NiAlLa2O6 (No. 123), (001) biaxial strain, ε = -0.5% | DFT (PBEsol) (remark: doubtful) | maximum spin magnetic moment on a single atom 0.171 Bohr magnetons
TaWMo2Se8, sheet | DFT (LDA) | DOS near E_F (about ±0.2 eV) 0.472 states/eV per atom
GeSi2O6 (C2), -3% uniaxial strain along [100] | DFT (PBEsol) (remark: doubtful) | reciprocal of the direction-averaged inverse hole effective mass 4.342 m0
Au2In6Bi (P-3m1) | SevenNet-0 (machine-learned potential) | lowest zone-center optical phonon frequency (negative if imaginary) 10.58 cm-1
MoW2NbSe8 (No. 44), P = 3 GPa | GFN1-xTB (tight binding) | calculated energy gap 0.00 eV
GeSiN2O (Cm), +1.5% uniaxial strain along [010] | DFT (PBE) | d_max from Ge to its first coordination shell 1.862 angstrom | strain averaged over the two transverse directions -0.344 %
CdI2, isolated sheet, under an in-plane biaxial strain of +4% | DFT (PBEsol) | EA 3.95 eV
SnMn3O (No. 166) | DFT (PBE) | mass density 7.296 g cm⁻³ | mean nearest-neighbour distance 2.204 angstrom | length of lattice vector a 5.696 angstrom | cell length c 7.279 angstrom | average of the 6 shortest interatomic distances from the O site 2.043 angstrom
hcp Ag, under uniaxial strain of +1% in the [0001] direction | DFT (PBE) | average volume per atom 17.9 Å^3/atom; vs measured: unstrained Ag (P63/mmc): volume = 17.81 Å³/atom (diffraction)
GeSi5N8 (Pm), +1% biaxial strain in the (001) plane | DFT (PBE) | calculated smallest valence-to-conduction band gap at the same k-point 4.162 eV
Ba4Zn2AsPBi2 (Cm), +3% biaxial strain in the (001) plane | PBE+D3(BJ) (remark: doubtful: the gap is so narrow that the bands may be inverted) | effective mass of electrons 0.81 m0
HgZn2SeTe2 (P3m1), +1.5% biaxial strain in the (10-10) plane | DFT (r2SCAN) | strain energy 3.422 meV/atom | ⟨σ_∥⟩ (tension positive) 1.256 GPa
CuAu-I ordered InGaAs2 (P-4m2) | DFT (PBEsol) | bulk modulus B 61 GPa
ReWS2Se2 (No. 187) | DFT (PBEsol) | DOS near E_F (about ±0.2 eV) 0.488 states/eV per atom
ZnGeN2 (R3m) | DFT (PBEsol) | formation energy per atom -0.12 eV atom⁻¹
C15 Laves phase BaPd2 (Fd-3m) | DFT (PBEsol) | polycrystalline longitudinal sound velocity 3.746 km/s | polycrystalline transverse sound velocity 1.832 km/s | Debye temperature from elastic constants 223.7 K
Al2Ag2Co (No. 166), non-spin-polarized | DFT (LDA) (remark: doubtful: it includes the strain energy of another functional's geometry) | E − E(FM start) 0.08 meV per Co atom
Sn2ZrSe6, sheet | DFT (PBE) | EA 5.50 eV
wurtzite GaP | DFT (PBEsol) (remark: doubtful) | direction-averaged optical dielectric constant 10.39 | long-wavelength index of refraction (isotropic average) 3.224; vs measured: GaP (F-43m): electronic permittivity = 8.998 (single crystal, 300 K, infrared optical measurement), refractive index = 3.31 (typical value)
ordered Mg0.5Zn0.5Al2O4 (No. 216), P = 5 GPa | CHGNet 0.3.0 (machine-learned potential) | average volume per atom 9.5 Å^3/atom
zinc-blende SnC (F-43m) | PET-OMAD-S (machine-learned potential) | average volume per atom 15.9 Å^3/atom
3R-MoS2 (No. 160), (0001) biaxial strain, ε = -3% | PET-MAD-S 1.6+D3(BJ) (machine-learned potential) | strain energy 29.71 meV/atom | ⟨σ_∥⟩ (tension positive) -8.734 GPa
CoIrRuTa (No. 47), under uniaxial strain of +2.4% in the [010] direction | DFT (PBE) | DOS near E_F (about ±0.2 eV) 0.882 states/eV per atom | average band velocity magnitude at E_F 3.756 10⁵ m/s | strain energy 7.030 meV/atom | applied uniaxial stress (σ > 0 for tension) 6.584 GPa
ZrSnSSe3 (P3m1), +1.2% biaxial strain in the (0001) plane | r²SCAN+D3(BJ) | length of lattice vector a 3.821 angstrom | cell length c 12.17 angstrom | mass density 5.169 g cm⁻³ | mean nearest-neighbour distance 2.668 angstrom | shortest Se–X distance (X in the first shell) 2.710 angstrom | d_max from Se to its first coordination shell 2.713 angstrom